{"formula": "perovskite calcium hafnium sulfide", "xc": "r2SCAN with independent particles and HSE06's gap", "ion-clamped dielectric constant within the independent-particle approximation (IPA)": 7.22, "difference in optical absorption threshold between polarizations [eV]": 0.09, "maximum theoretical power conversion efficiency (PCE) of a solar absorber layer 500 nm thick [%]": 12.6, "optical absorption coefficient α at 589 nm [per μm]": 0.00}
{"formula": "calcium tantalum nitride (Ca2TaN3)", "sg": "C2/m", "case": "gap: HSE06, wavelength: 589, thickness: 500", "xc": "r2SCAN with independent particles and HSE06's gap", "ion-clamped dielectric constant within the independent-particle approximation (IPA)": 7.57}
{"formula": "Mo2LiTe4F", "sg": "P6_3/mmc", "xc": "r2SCAN+rVV10 with independent particles and HSE06's gap", "ion-clamped dielectric constant within the independent-particle approximation (IPA)": 12.12, "difference in optical absorption threshold between polarizations [eV]": 0.44, "optical absorption coefficient α at 589 nm [per μm]": 35.23}
{"formula": "mercury tin fluoride (Hg3SnF6)", "sg": "P2_1/c", "xc": "r2SCAN with independent particles and HSE06's gap", "ion-clamped dielectric constant within the independent-particle approximation (IPA)": 3.70, "Vd": 8.0, "difference in optical absorption threshold between polarizations [eV]": 0.07, "optical absorption coefficient α at 589 nm [per μm]": 0.00}
{"formula": "Cs2TeSe2", "sg": "Imm2", "case": "gap: HSE06, wavelength: 589, thickness: 500", "xc": "r2SCAN+rVV10 with independent particles and HSE06's gap", "ion-clamped dielectric constant within the independent-particle approximation (IPA)": 6.45}
{"formula": "lithium cadmium arsenide (Li4CdAs2)", "sg": "Pmm2", "xc": "r2SCAN+rVV10 with independent particles and r2SCAN+rVV10's gap", "ion-clamped dielectric constant within the independent-particle approximation (IPA)": 9.72, "difference in optical absorption threshold between polarizations [eV]": 0.14}
{"formula": "Hf3ZrO4Se4", "sg": "R3", "xc": "r2SCAN with independent particles and HSE06's gap", "ion-clamped dielectric constant within the independent-particle approximation (IPA)": 7.23, "Vd": 15.4, "difference in optical absorption threshold between polarizations [eV]": 0.04, "maximum theoretical power conversion efficiency (PCE) of a solar absorber layer 500 nm thick [%]": 0.2, "optical absorption coefficient α at 589 nm [per μm]": 0.00}
{"formula": "Ag2GeBr6", "sg": "C2/m", "xc": "r2SCAN+rVV10 with independent particles and r2SCAN+rVV10's gap", "ion-clamped dielectric constant within the independent-particle approximation (IPA)": 5.24, "difference in optical absorption threshold between polarizations [eV]": 0.19}
{"formula": "IrGa3SeS2", "sg": "Cm", "case": "gap: HSE06, wavelength: 589, thickness: 500", "xc": "r2SCAN+rVV10 with independent particles and HSE06's gap", "ion-clamped dielectric constant within the independent-particle approximation (IPA)": 9.62}
{"formula": "SnBrF", "sg": "P4/nmm", "xc": "r2SCAN with independent particles and HSE06's gap", "ion-clamped dielectric constant within the independent-particle approximation (IPA)": 5.26, "Vd": 14.2, "difference in optical absorption threshold between polarizations [eV]": 0.19, "maximum theoretical power conversion efficiency (PCE) of a solar absorber layer 500 nm thick [%]": 0.4, "optical absorption coefficient α at 589 nm [per μm]": 0.00}
{"formula": "AgLaOTe", "sg": "P4/nmm", "case": "gap: HSE06, wavelength: 589, thickness: 500", "xc": "PBE with independent particles and HSE06's gap", "ion-clamped dielectric constant within the independent-particle approximation (IPA)": 7.84}
{"formula": "Ge2TeSe", "sg": "Cm", "case": "gap: HSE06, wavelength: 589, thickness: 100", "xc": "r2SCAN with independent particles and HSE06's gap", "ion-clamped dielectric constant within the independent-particle approximation (IPA)": 26.55}
{"formula": "potassium sodium gold hydride (K2Na3Au5H15)", "sg": "C2/m", "xc": "an independent-particle absorption spectrum (r2SCAN, shifted to HSE06's gap)", "ion-clamped dielectric constant within the independent-particle approximation (IPA)": 9.93, "static birefringence Δn (IPA)": 1.014, "zero-frequency IPA refractive index n(0)": 3.15, "difference in optical absorption threshold between polarizations [eV]": 0.86, "computed offset of the absorption edge above Eg [eV]": 0.07}
{"formula": "platinum scandium chloride (PtSc6Cl10)", "sg": "P-1", "xc": "r2SCAN+rVV10 with independent particles and HSE06's gap", "ion-clamped dielectric constant within the independent-particle approximation (IPA)": 7.13, "difference in optical absorption threshold between polarizations [eV]": 0.07, "maximum theoretical power conversion efficiency (PCE) of a solar absorber layer 30 nm thick [%]": 19.1, "optical absorption coefficient α at 589 nm [per μm]": 28.50}
{"formula": "NaBaAs", "sg": "F-43m", "xc": "an independent-particle absorption spectrum (r2SCAN+rVV10, shifted to HSE06's gap)", "ion-clamped dielectric constant within the independent-particle approximation (IPA)": 6.27, "static birefringence Δn (IPA)": 0.000, "zero-frequency IPA refractive index n(0)": 2.50, "difference in optical absorption threshold between polarizations [eV]": 0.00, "computed offset of the absorption edge above Eg [eV]": 0.63}
{"formula": "AlScCO", "sg": "R-3m", "case": "gap: HSE06, wavelength: 589, thickness: 500", "xc": "r2SCAN with independent particles and HSE06's gap", "ion-clamped dielectric constant within the independent-particle approximation (IPA)": 6.85}
{"formula": "potassium mercury selenide (K2HgSe2)", "sg": "I4/mmm", "xc": "an independent-particle absorption spectrum (r2SCAN+rVV10, shifted to HSE06's gap)", "ion-clamped dielectric constant within the independent-particle approximation (IPA)": 3.89, "static birefringence Δn (IPA)": 0.566, "zero-frequency IPA refractive index n(0)": 1.97, "difference in optical absorption threshold between polarizations [eV]": 0.33, "computed offset of the absorption edge above Eg [eV]": 0.61}
{"formula": "sulvanite-type copper tantalum sulfide", "sg": "P-43m", "xc": "r2SCAN with independent particles and HSE06's gap", "ion-clamped dielectric constant within the independent-particle approximation (IPA)": 6.06, "Vd": 11.7, "difference in optical absorption threshold between polarizations [eV]": 0.00, "maximum theoretical power conversion efficiency (PCE) of a solar absorber layer 500 nm thick [%]": 1.2, "optical absorption coefficient α at 589 nm [per μm]": 0.00}
{"formula": "2H-cuprous aluminate", "sg": "P6_3/mmc", "xc": "r2SCAN+rVV10 with independent particles and HSE06's gap", "ion-clamped dielectric constant within the independent-particle approximation (IPA)": 4.63, "Vd": 14.5, "difference in optical absorption threshold between polarizations [eV]": 0.10, "optical absorption coefficient α at 589 nm [per μm]": 0.00, "expt.": "CuAlO2 (R-3m): electronic permittivity 5.1 (single crystal, in the basal plane, fit to refractive-index dispersion from interference fringes)"}
{"formula": "magnesium beryllium tantalum nitride (MgBe2Ta2N4)", "sg": "R-3m", "xc": "r2SCAN+rVV10 with independent particles and HSE06's gap", "ion-clamped dielectric constant within the independent-particle approximation (IPA)": 9.97, "difference in optical absorption threshold between polarizations [eV]": 0.50, "maximum theoretical power conversion efficiency (PCE) of a solar absorber layer 500 nm thick [%]": 21.8, "optical absorption coefficient α at 589 nm [per μm]": 5.50}
{"formula": "cadmium aluminum oxide (Cd2Al3O6)", "sg": "I-43m", "xc": "r2SCAN with independent particles and HSE06's gap", "ion-clamped dielectric constant within the independent-particle approximation (IPA)": 3.45, "Vd": 15.1, "difference in optical absorption threshold between polarizations [eV]": 0.00, "optical absorption coefficient α at 589 nm [per μm]": 0.00}
{"formula": "TcTiHg3O3F7", "sg": "Pc", "xc": "r2SCAN with independent particles and HSE06's gap", "ion-clamped dielectric constant within the independent-particle approximation (IPA)": 4.79, "difference in optical absorption threshold between polarizations [eV]": 0.00, "maximum theoretical power conversion efficiency (PCE) of a solar absorber layer 500 nm thick [%]": 14.0, "optical absorption coefficient α at 589 nm [per μm]": 0.00}
{"formula": "AsTeI", "sg": "P3m1", "case": "gap: HSE06, wavelength: 589, thickness: 500", "xc": "r2SCAN+rVV10 with independent particles and HSE06's gap", "ion-clamped dielectric constant within the independent-particle approximation (IPA)": 15.95}
{"formula": "sodium silver oxide (NaAgO2)", "sg": "Cmcm", "xc": "an independent-particle absorption spectrum (r2SCAN, shifted to HSE06's gap)", "ion-clamped dielectric constant within the independent-particle approximation (IPA)": 4.73, "static birefringence Δn (IPA)": 0.804, "zero-frequency IPA refractive index n(0)": 2.18, "difference in optical absorption threshold between polarizations [eV]": 0.59, "computed offset of the absorption edge above Eg [eV]": 0.79}